First-principles data

compound & symmetry & case & theory & remark & highest phonon wavenumber at q = 0 (without LO–TO splitting) [cm^-1] & experiment \\
\hline
tetragonal NaGaS2 & I-42d & - & PET-MAD-S 1.6 (machine-learned potential) & without LO-TO splitting & 371 & - \\
rock-salt zinc oxide & Fm-3m & uniaxial [110] strain of -1% & PBEsol & without LO-TO splitting & 252 & unstrained ZnO (P63mc): highest zone-centre phonon 551.7 cm⁻¹ (single crystal, 10 K, inelastic neutron scattering) \\
trigonal GaAl2 & P-3m1 & under biaxial strain of -1.2% in the (0001) plane & LDA & doubtful: the k-mesh, or the interpolation on it, may be too coarse; without LO-TO splitting & 268 & - \\
ZrV2 & Fd-3m & on the lattice of ZrFe2 & SevenNet-0 (machine-learned potential) & without LO-TO splitting & 240 & - \\
rock-salt titanium carbide & Fm-3m & pressure: 5 GPa & GFN1-xTB (tight binding) & without LO-TO splitting & 399 & - \\
hexagonal CrNb3C2N2 & P-6m2 & - & MACE-MPA-0 (machine-learned potential) & not the ground state; without LO-TO splitting & 629 & - \\
D022 TaAl3 & I4/mmm & +2% uniaxial strain along [110], other dimensions held & EAM (force field) & without LO-TO splitting & 276 & - \\
trigonal ordered Cd0.5Hg0.5S & P3m1 & - & r2SCAN+rVV10 & without LO-TO splitting & 296 & - \\
cubic niobium nitride & Fm-3m & - & r²SCAN & without LO-TO splitting & 384 & - \\
monoclinic Al2NbSbO8 & Cm & - & PBEsol & without LO-TO splitting & 927 & - \\
rock-salt indium nitride & Fm-3m & +1.6% [001] uniaxial strain, lateral dimensions fixed & PBE & without LO-TO splitting & 254 & InN (F-43m): highest zone-centre phonon 457 cm⁻¹ (film, Raman scattering) \\
cubic HfAuAl & F-43m & - & PBEsol & without LO-TO splitting & 261 & - \\
cubic cesium lead bromide & Pm-3m & uniaxial [111] strain of -2.4% & PBEsol & without LO-TO splitting & 94 & - \\
GeCSi10 & Cm & +2.25% shear strain between [010] and [001] & GFN1-xTB (tight binding) & without LO-TO splitting & 603 & - \\
monoclinic Sb4O3S3 & C2 & - & MACE-MPA-0+D3(BJ) (machine-learned potential) & without LO-TO splitting & 575 & - \\
L12 PdCu3 & - & under biaxial strain of +1% in the (001) plane & MEAM (force field) & without LO-TO splitting & 211 & - \\
orthorhombic Li2AgSb & Cmcm & - & PET-MAD-S 1.6 (machine-learned potential) & without LO-TO splitting & 351 & - \\
SnSi3 & P-4m2 & on the lattice of GeSi3 & PBEsol & without LO-TO splitting & 533 & - \\
cubic CaMgFeH6 & F-43m & (110) biaxial strain, ε∥ = +1.5%, ε⊥ = 0 & SevenNet-0 (machine-learned potential) & without LO-TO splitting & 2014 & - \\
alpha-scandium & - & pressure: 1.5 GPa & PBE & without LO-TO splitting & 237 & Sc (P63/mmc) at ambient pressure: highest zone-centre phonon 230.5 cm⁻¹ (inelastic neutron scattering) \\
PbSrTi2O6 & P4mm & - & PBEsol & without LO-TO splitting & 762 & - \\
ScGaAl2N4 & P-42m & - & SevenNet-l3i5 (machine-learned potential) & without LO-TO splitting & 694 & - \\
cubic platinum diantimonide & Pa-3 & lattice fixed to that of AuSb2 & MACE-MPA-0 (machine-learned potential) & without LO-TO splitting & 143 & unstrained PtSb2 (Pa-3): highest zone-centre phonon 202 cm⁻¹ (single crystal, 295 K, far-infrared reflectivity) \\
trigonal In6PAs5 & P3m1 & under biaxial strain of +1.2% in the (0001) plane & r²SCAN & without LO-TO splitting & 312 & - \\
B2 cobalt monosilicide & - & - & PET-OMat-S (machine-learned potential) & without LO-TO splitting & 265 & CoSi (P213): highest zone-centre phonon 420 cm⁻¹ (single crystal, infrared reflectivity) \\
ZnSiN2 & R3m & +1.6% biaxial strain in the (0001) plane & PBE & without LO-TO splitting & 969 & - \\
4H-Cu & P63/mmc & +0.5% uniaxial strain along [11-20] & PET-OMat-S (machine-learned potential) & without LO-TO splitting & 246 & - \\
zinc-blende aluminum arsenide & F-43m & - & PBEsol & without LO-TO splitting & 353 & highest zone-centre phonon 363 cm⁻¹ (zinc blende, Raman) \\
IrCo3Si4 & R3 & -2% biaxial strain in the (0001) plane & MACE-MPA-0 (machine-learned potential) & without LO-TO splitting & 428 & - \\
Sc2InN3 & Immm & - & PBE & without LO-TO splitting & 532 & - \\
tetragonal GeBiSbSe4 & I-4m2 & - & PET-OMAD-S (machine-learned potential) & without LO-TO splitting & 142 & - \\
In2PAs & P-4m2 & +2.25% uniaxial strain along [001] & r²SCAN & without LO-TO splitting & 298 & - \\